Computed values

[RPBE] HfNbTi2Si4 [Pmmm] (remark: doubtful: it includes the strain energy of another functional's geometry): ΔH_f = -0.4 eV/atom
[LDA] elemental selenium [P3₁21], -1% uniaxial strain along [11-20]: mean atomic volume = 23 Å³ per atom [measured: unstrained Se (P3121): volume 27.26 Å³/atom (diffraction)]
[PBE] NaCuH₂Te₂ [Pccm]: ΔH_f = -0.1 eV/atom
[PBEsol] MgCdHgS3 [P3m1]: m_e* = 0.10 mₑ
[PET-OMAD-S+D3(BJ) (machine-learned potential)] ordered Ta₁.₅Nb₀.₅O₅ [Amm2]: mean atomic volume = 17 Å³ per atom
[PET-MAD-S 1.6 (machine-learned potential)] Sn₂Pb₅Si [P3m1]: arithmetic mean of the Voigt and Reuss shear moduli = 13.81 GPa, Hill-averaged Young's modulus = 36.77 GPa, C11 = 55.60 GPa, C12 = 28.51 GPa, C13 = 23.49 GPa, C33 = 65.15 GPa
[PET-OMAD-S (machine-learned potential)] Rb₂CdHfSe₄ [P6̄m2], -0.75% biaxial strain in the (0001) plane: elastic strain energy = 0.607 meV per atom, mean in-plane stress σ_∥ (positive = tensile) = -0.380 GPa
[r²SCAN] HfAu2 [I4/mmm], at 4 GPa: mean atomic volume = 18 Å³ per atom
[LDA] ordered Ba₀.₅Sr₀.₅TiO₃ [Fm3̄m], +1.2% biaxial strain in the (110) plane: elastic strain energy = 3.970 meV per atom, mean in-plane stress σ_∥ (positive = tensile) = 4.659 GPa
[r²SCAN0] Y₂HfTiO₇ [Cm], at 2.5 GPa: calculated smallest valence-to-conduction band gap at the same k-point = 5.452 eV
[PBE] ordered In₀.₄Ga₀.₂Al₀.₄Sb [R3m], +1% uniaxial strain along [1-100]: mean transverse normal strain = -0.259 %
[PBE] CrAs [Pnma], -1.6% biaxial strain in the (100) plane: cell length a = 5.725 angstrom, cell parameter along the b axis = 3.520 angstrom, cell parameter along the c axis = 6.173 angstrom, density = 6.777 g/cm^3, ⟨d_NN⟩ = 2.458 angstrom, shortest bond length from As to its first coordination sphere = 2.458 angstrom [measured: CrAs (Pnma): a = 5.741, b = 3.486, c = 6.222 Å (diffraction, on the paper's own axes); unstrained CrAs (B31 (MnP type), Pnma): density 6.81 g/cm³]
[PBEsol] Ba2ZrTiO6 [Pmm2], -1.6% uniaxial strain along [100]: maximum first-shell bond length around oxygen = 2.127 angstrom, mean transverse normal strain = 0.419 %
[PET-OMat-S (machine-learned potential)] In₄Al₂P₃As₃ [Pmm2], -3% biaxial strain in the (001) plane: mean atomic volume = 25 Å³ per atom
[GW (G0W0 from LDA)] ordered In₀.₅Al₀.₅Sb [P4̄m2], at 8 GPa: calculated band gap = 1.2 eV
[r²SCAN+D3(BJ)] HfSn3S8 [C2/m], +0.5% biaxial strain in the (100) plane: cell length a = 13.39 angstrom, cell parameter along the b axis = 3.663 angstrom, cell parameter along the c axis = 12.75 angstrom, density = 4.748 g/cm^3, ⟨d_NN⟩ = 2.559 angstrom, shortest bond length from S to its first coordination sphere = 2.545 angstrom